DFT (PBEsol) run on CaF2-type platinum dialuminide, on the lattice of PtGa2 finished: DOS within ~0.2 eV of EF = 0.395 states/eV per atom, Fermi-surface average of vF = 10.00 10⁵ m/s, G_VRH = 40.90 GPa, Hill-averaged Young's modulus = 111.1 GPa, C11 = 176.1 GPa, C12 = 107.6 GPa
GFN1-xTB (tight binding) run on trigonal ZrSi₇C₈ (space group P3m1, No. 156) finished: direction-averaged hole mass mh (harmonic mean) = 1.264 m_e
AM05 run on cubic sodium beryllium arsenide (NaBeAs) (space group F-43m, No. 216) (remark: doubtful) finished: bulk elastic modulus = 68 GPa
DFT (PBE) run on monoclinic In₄PAs₂Sb (space group Pm, No. 6) (remark: doubtful) finished: G_VRH = 23.85 GPa, Hill-averaged Young's modulus = 61.15 GPa, Poisson's ratio from the Hill-averaged bulk and shear moduli = 0.282, empirically estimated Vickers hardness = 3.601 GPa, longitudinal wave velocity of the polycrystalline aggregate = 3.890 km/s, polycrystalline shear wave velocity = 2.143 km/s
DFT (r2SCAN) run on TaMoN2 (space group P63/mmc), +1.5% biaxial strain in the (10-10) plane finished: DOS within ~0.2 eV of EF = 0.255 states/eV per atom, energy difference ΔE with respect to the unstrained lattice = 11.60 meV atom⁻¹, ⟨σ∥⟩ (tension positive) = 11.73 GPa
AM05 run on orthorhombic potassium tin oxide (K₂SnO₂) (space group Immm, No. 71), on the lattice of K2ZnO2 finished: DOS within ~0.2 eV of EF = 0.432 states/eV per atom
optB88-vdW run on tetragonal ZrO₂ (zirconium(IV) oxide) (space group P4₂/nmc, No. 137) finished: C33 = 276.7 GPa, C44 = 19.41 GPa, Poisson's ratio from the Hill-averaged bulk and shear moduli = 0.345, longitudinal wave velocity of the polycrystalline aggregate = 6.546 km/s, polycrystalline shear wave velocity = 3.188 km/s, elastic-constant Debye temperature TD = 472.2 K [measured: Poisson's ratio 0.31 (298 K, partially stabilised with 3 mol% Y2O3); ZrO2 (phase not stated): longitudinal speed of sound 7020 m/s (ceramic, sample density 5.70 g/cm3), transverse speed of sound 3660 m/s (ceramic, sample density 5.70 g/cm3)]
PET-OMat-S (machine-learned potential) run on Hf6FeTeS (space group P-6) (remark: without LO-TO splitting) finished: highest-frequency Γ mode without LO–TO splitting = 237 cm^-1
revTPSS run on trigonal Sn₂Si₅Ge (space group P3m1, No. 156), +0.5% uniaxial strain along [11-20] finished: DOS within ~0.2 eV of EF = 0.067 states/eV per atom
PBE0@PBE run on rhombohedral barium strontium tungsten oxide (Ba₂SrWO₆) (space group R-3, No. 148) finished: computed minimum direct band gap = 5.532 eV
PET-OMat-S (machine-learned potential) run on orthorhombic intermetallic PdAuIn₈ (space group C222, No. 21) finished: G_VRH = 7.17 GPa, Hill-averaged Young's modulus = 20.44 GPa
Stillinger-Weber (force field) run on monoclinic Cd₅Zn₅S₂Se₈ (space group Cm, No. 8) finished: G_VRH = 32.11 GPa, Hill-averaged Young's modulus = 82.42 GPa
DFT (r2SCAN) run on rhombohedral CaSrNF (space group R3m, No. 160) finished: mean atomic volume = 17.1 Å^3/atom
DFT (r2SCAN) run on rhombohedral AuSbS₂ (space group R3m, No. 160) finished: mean atomic volume = 24.9 Å^3/atom
DFT (PBEsol) run on cubic Ge₃C₅ (space group P-43m, No. 215) finished: C44 = 220.9 GPa
rigid-ion Morse (force field) run on orthorhombic GeSnO₄ (space group Cmmm, No. 65) finished: mean atomic volume = 10.6 Å^3/atom
rVV10 run on tetragonal magnesium cadmium lead oxide (MgCdPb₂O₄) (space group I4mm, No. 107), +0.8% biaxial strain in the (001) plane (remark: doubtful: the gap is so narrow that the bands may be inverted) finished: direction-averaged hole mass mh (harmonic mean) = 1.102 m_e
DFT (PBE) run on hexagonal In₃CuS₃Te₂ (space group P-62m, No. 189) finished: volumetric mass density = 4.061 g/cc, mean nearest-neighbour (NN) spacing = 2.457 angstrom, lattice parameter a = 9.355 angstrom, lattice constant c = 4.098 angstrom, average nearest-neighbor distance at the 2-coordinate In site = 2.489 angstrom
rev-vdW-DF2 run on trigonal SbBN₂ (space group P-3m1, No. 164) finished: E_f = 0.39 eV atom⁻¹
PBE+D3(BJ) run on monoclinic Se (elemental selenium) (space group C2/m, No. 12) finished: volumetric mass density = 5.974 g/cc, mean nearest-neighbour (NN) spacing = 2.665 angstrom, lattice parameter a = 6.724 angstrom, b-axis length = 3.789 angstrom, lattice constant c = 5.170 angstrom, conventional-cell β = 91.23 ° [measured: Se (metallic, P3121): density 4.79 g/cm³ (298 K)]
DFT (PBE) run on monoclinic Fe₂SSe (space group P2₁/m, No. 11), -3% uniaxial strain along [100], other dimensions held finished: net magnetic moment μ = 0.01 μ_B/atom
DFT (PBEsol) run on hexagonal Na₂S (sodium monosulfide) (space group P6₃/mmc, No. 194) finished: mean atomic volume = 20.0 Å^3/atom [measured: Na2S (Fm-3m): volume 23.39 Å³/atom (diffraction)]
DFT (PBEsol) run on tetragonal mercury zinc tin sulfide (HgZnSnS₄) (space group I-4, No. 82), -1.5% uniaxial strain along [110] finished: energy difference ΔE with respect to the unstrained lattice = 0.767 meV atom⁻¹, stress along the uniaxial loading direction (positive for tension) = -0.628 GPa
PBE+U run on tetragonal copper manganese fluoride (CuMnF₆) (space group P4₂nm, No. 102) finished: net magnetic moment μ = 0.25 μ_B/atom
PET-MAD-S 1.6 (machine-learned potential) run on rhombohedral elemental antimony (space group R-3m, No. 166), -1% uniaxial strain along [11-20] finished: energy difference ΔE with respect to the unstrained lattice = 0.489 meV atom⁻¹, stress along the uniaxial loading direction (positive for tension) = -0.492 GPa
DFT (PBE) run on CuPt-ordered InAlP₂ (space group R3m, No. 160) (remark: without LO-TO splitting) finished: highest-frequency Γ mode without LO–TO splitting = 409 cm^-1
SevenNet-l3i5 (machine-learned potential) run on monoclinic CuSnO₃ (copper metastannate) (space group C2/m, No. 12) finished: mean atomic volume = 13.4 Å^3/atom
LAK run on tetragonal In₅PAs₄ (space group I-4m2, No. 119) finished: E_f = -0.45 eV atom⁻¹
DFT (PBE) run on tetragonal yttrium indium nitride (YIn₄N₅) (space group I4/m, No. 87) finished: mean atomic volume = 13.4 Å^3/atom
DFT-LDA run on monoclinic lanthanum lutetium oxide (La₃LuO₆) (space group Cm, No. 8) (remark: doubtful) finished: direction-averaged hole mass mh (harmonic mean) = 2.720 m_e
DFT-LDA run on trigonal InAlAsSb (space group P3m1, No. 156), -2% uniaxial strain along [11-20] finished: mean atomic volume = 27.6 Å^3/atom
DFT (PBE) run on orthorhombic intermetallic CaHfPt₂ (space group Amm2, No. 38) (remark: doubtful: it includes the strain energy of another functional's geometry) finished: E_f = -0.82 eV atom⁻¹